LiCu$_2$NbS$_4$ (I$\bar{4}$, no. 82) by r2SCAN meta-GGA → magnetic moment 0.00 μB per atom
tripotassium vanadate (I$\bar{4}$2m, no. 121) by G0W0 with the Bethe-Salpeter equation (from r2SCAN) → energy of the lowest direct exciton by G0W0 and the Bethe-Salpeter equation 3.94 eV, calculated binding energy of the exciton that the optical gap counts 2.95 eV
V4Co2AlB12 (Immm) by r2SCAN meta-GGA → density 5.37 g/cm³, energy above competing phases 25 meV/atom, cohesive energy 6.14 eV/atom, states at Fermi level 0.27 per eV per atom
Hg$_5$GaP$_2$O (I2$_1$2$_1$2$_1$, no. 24) by r2SCAN+rVV10 → volume 26.2 Å³ per atom
Re(NH$_3$)$_2$O(OH)$_2$·2H$_2$O (C2, no. 5) by HSE06 hybrid DFT → calculated band gap 2.04 eV
copper germanide (Pm$\bar{3}$m, no. 221) by r2SCAN meta-GGA → magnetic moment 0.00 μB per atom
Mg3InN3 (P2/m) by r2SCAN meta-GGA → volume 13.5 Å³ per atom
CaCr$_6$Sn (Pmma, no. 51) by r2SCAN meta-GGA → formation energy -0.14 eV per atom
zinc titanium nitride (P3m1, no. 156) by r2SCAN meta-GGA → volume 10.6 Å³ per atom
Sc3Ga2 (I4/mmm) by r2SCAN meta-GGA → volume 19.9 Å³ per atom; vs measured: Sc3Ga2 (I4/mcm): volume 20.35 Å³/atom (diffraction)
Ti$_2$RuO (Pmm2, no. 25) by r2SCAN meta-GGA → volume 12.5 Å³ per atom
Fr$_2$Nd$_2$MgCdPo$_6$ (P3m1, no. 156) by r2SCAN+rVV10 → shear modulus 11 GPa, Young's modulus 29 GPa
Cs$_2$ZnMn$_2$TeF$_6$ (C222$_1$, no. 20) by r2SCAN meta-GGA → largest atomic moment 4.21 μB, magnetisation 0.00 T, lead of parallel spins over the best other order -26 meV per magnetic atom
YZrIrO$_6$ (P$\bar{1}$, no. 2) by r2SCAN meta-GGA → volume 12.7 Å³ per atom
FeZn (P4/mmm, no. 123), (110)-oriented surface by r2SCAN meta-GGA → surface energy 1.84 J/m²
Ca$_2$Pd$_3$Ge (R$\bar{3}$m, no. 166) by r2SCAN meta-GGA → density 6.99 g/cm³, energy above competing phases -17 meV/atom, cohesive energy 4.20 eV/atom, states at Fermi level 0.26 per eV per atom
MnPd$_8$ (C2/m, no. 12) by r2SCAN meta-GGA → formation energy -0.18 eV per atom
FeSi$_3$ (Pmmm, no. 47) by r2SCAN meta-GGA → formation energy -0.11 eV per atom
Sr$_2$WO$_4$S (P$\bar{1}$, no. 2) by r2SCAN meta-GGA → formation energy -2.71 eV per atom
Ra$_2$ZrO$_4$ (P2$_1$/c, no. 14) by HSE06 hybrid DFT → Young's modulus in HSE06 57 GPa, shear modulus 22 GPa, bulk modulus 53 GPa, shear modulus of the softest plane and direction 10.6 GPa, minimum thermal conductivity 0.51 W/(m K)
SrNbVO$_6$ (P2$_1$2$_1$2$_1$, no. 19) by r2SCAN+rVV10 → formation energy -3.02 eV per atom
Mg7FeV6O14 (P-1) by r2SCAN+U → volume 9.7 Å³ per atom
Lu$_2$RuO$_5$ (Pnma, no. 62) by r2SCAN meta-GGA → magnetic moment 0.00 μB per atom
DyCrWO$_6$ (Pna2$_1$, no. 33) by r2SCAN+U (remark: 4f moments left out) → magnetic moment 0.00 μB per atom